Computed values

[AM05] H6AlO4I (C2/c): computed largest eigenvalue gap in the neighborhood of the Fermi level = 4.344 eV, computed energy of the lowest unoccupied state relative to the highest occupied state = 4.344 eV
[GW (G0W0 from r2SCAN)] rhombohedral InGaSSe (R3m): computed largest eigenvalue gap in the neighborhood of the Fermi level = 1.659 eV, computed energy of the lowest unoccupied state relative to the highest occupied state = 1.659 eV
[mBJ] monoclinic TiSi4C5 (Cm), phosphorus dopant on a silicon site (site 4 of 4), 1 out of 12: computed largest eigenvalue gap in the neighborhood of the Fermi level = 1.894 eV, computed energy of the lowest unoccupied state relative to the highest occupied state = 0.000 eV
[OFR2] triclinic In7PbO12 (P1), middle dopant pair: computed largest eigenvalue gap in the neighborhood of the Fermi level = 0.666 eV, computed energy of the lowest unoccupied state relative to the highest occupied state = 0.666 eV
[GFN1-xTB (tight binding)] orthorhombic W3MoS6Se2 (Imm2), tellurium dopant on a selenium site, 1 out of 4 (remark: doubtful: it relaxed to a cell whose proportions differ from the given one's by over 8%): computed largest eigenvalue gap in the neighborhood of the Fermi level = 1.028 eV, computed energy of the lowest unoccupied state relative to the highest occupied state = 1.028 eV
[RS-DDH] GaTaO4 (I41md), neutral Ta-on-Ga antisite, 48-atom cell: computed largest eigenvalue gap in the neighborhood of the Fermi level = 2.887 eV, computed energy of the lowest unoccupied state relative to the highest occupied state = 1.642 eV [experiment: undoped GaTaO4 (P2/c): band gap = 4.61 eV (powder, diffuse reflectance)]
[HSE06] trigonal Cd2SeTe (P3m1), neutral hydrogen interstitial, 36 atoms/cell: computed largest eigenvalue gap in the neighborhood of the Fermi level = 1.022 eV, computed energy of the lowest unoccupied state relative to the highest occupied state = 0.000 eV
[HISS] cubic K4MnCl6 (Im-3m): computed largest eigenvalue gap in the neighborhood of the Fermi level = 5.368 eV, computed energy of the lowest unoccupied state relative to the highest occupied state = 5.368 eV, maximum site-projected spin moment = 4.653 Bohr magnetons
[GW (G0W0 from r2SCAN)] monoclinic HgZn5SeTe5 (Cm), neutral tellurium-site vacancy (site 2 of 5), 36 atoms/cell: computed largest eigenvalue gap in the neighborhood of the Fermi level = 1.438 eV, computed energy of the lowest unoccupied state relative to the highest occupied state = 1.438 eV
[BEEF-vdW] orthorhombic Ga7P3As3Sb (Imm2), tin dopant on an arsenic site (site 2 of 3), 1 out of 6: computed largest eigenvalue gap in the neighborhood of the Fermi level = 0.241 eV, computed energy of the lowest unoccupied state relative to the highest occupied state = 0.000 eV
[HSE06] orthorhombic IrGaS (Pmn21), neutral sulfur-site vacancy, 24 atoms/cell: computed largest eigenvalue gap in the neighborhood of the Fermi level = 0.669 eV, computed energy of the lowest unoccupied state relative to the highest occupied state = 0.669 eV
[CAM-B3LYP] zinc-blende AlN, sodium dopant on an aluminum site, 1 out of 27: computed largest eigenvalue gap in the neighborhood of the Fermi level = 3.410 eV, computed energy of the lowest unoccupied state relative to the highest occupied state = 0.000 eV, total magnetic moment per cell = 2 Bohr magnetons, maximum site-projected spin moment = 0.317 Bohr magnetons [experiment: undoped AlN (zinc blende, F-43m): band gap = 5.34 eV (indirect)]